First-principles data

Q: What does HSE06@PBE give for SiGe (R3)?
A: The theoretical band gap is 0.9 eV.
Experimentally, Si0.5Ge0.5 (alloy, amorphous) has an optical gap of 1.45 eV (film, hydrogenated a-Si,Ge:H, about 50 at.% Ge, glow discharge, Tauc plot).

Q: What does HSE06@PBE give for LaYAl2O6 (P4/mmm)?
A: The theoretical minimum direct energy gap is 5.324 eV.

Q: What does AM05 give for YCrO3 (Pnma) (no spin) (remark: doubtful: it includes the strain energy of another functional's geometry)?
A: The total energy with respect to the ferromagnetically initialized calculation is 950.6 meV per Cr atom.

Q: What does PBE give for beta-Ga2O3 (C2/m) (ε_[010] = +1%, uniaxial)?
A: The volume per atom is 11 Å³/atom.
Experiment gives unstrained Ga2O3 (C2/m) a volume of 10.44 Å³/atom (273 K, diffraction).

Q: What does Stillinger-Weber (force field) give for Cd3S2Te (P3m1) (-3% biaxial strain in the (0001) plane) (remark: without LO-TO splitting)?
A: The ω_max(Γ) is 376 cm⁻¹.

Q: What does revPBE give for a 2D sheet of As2Te3 (under an in-plane biaxial strain of +1.6%)?
A: The theoretical band gap is 0.6 eV.

Task: estimate the PET-OMat-S (machine-learned potential) result for ZnMn3Te4 (P-3m1).
Answer: G_VRH 12.10 GPa, Young's modulus E in the Hill approximation 32.89 GPa, c11 63.88 GPa, c12 32.12 GPa, c13 28.78 GPa and c33 48.58 GPa

Task: estimate the PBE result for GeZr2O6 (C2) (ε_[001] = +1.5%, uniaxial) (remark: doubtful).
Answer: hole effective mass (harmonic mean over directions) 3.906 m0

Q: What does SCAN give for SbVSe4 (P-6m2) (ferromagnetic (10-10) planes stacked antiferromagnetically)?
A: The theoretical band gap is 0.0 eV.

Q: What does PBEsol give for ZrN (P63/mmc)?
A: The volume per atom is 12 Å³/atom.
Experimentally, ZrN (Fm-3m) has a volume of 11.99 Å³/atom (diffraction).

Task: estimate the PET-MAD-S 1.6 (machine-learned potential) result for RhPtAl2 (P4/mmm) (under biaxial strain of -1.5% in the (001) plane).
Answer: lowest q = 0 optical phonon frequency ν_opt (minus sign if imaginary) 96.61 cm⁻¹

Task: estimate the PBE result for wurtzite MgTe (initial space group Cmc21) (remark: without LO-TO splitting).
Answer: ω_max(Γ) 255 cm⁻¹

Q: What does HSE06@PBE give for ordered Ge2.5Si0.5N4 (I-4) (under biaxial strain of -3% in the (001) plane)?
A: The theoretical band gap is 3.7 eV.

Q: What does PBEsol give for ordered Mg0.25Zn0.75Te (Pm)?
A: The conduction-band effective mass is 0.10 m0.

Task: estimate the PBE result for monoclinic Li2TiO3.
Answer: shortest O–X distance (X in the first shell) 1.965 angstrom and d_max from O to its first coordination shell 2.222 angstrom

Q: What does rev-vdW-DF2 give for Sn4PtTe10 (P-3m1)?
A: The cell parameter a is 4.234 angstrom, the lattice parameter c is 28.77 angstrom, the density is 7.234 g cm⁻³, the average nearest-neighbor distance ⟨dNN⟩ is 2.980 angstrom, the shortest Pt–X distance (X in the first shell) is 2.761 angstrom and the d_max from Pt to its first coordination shell is 2.761 angstrom.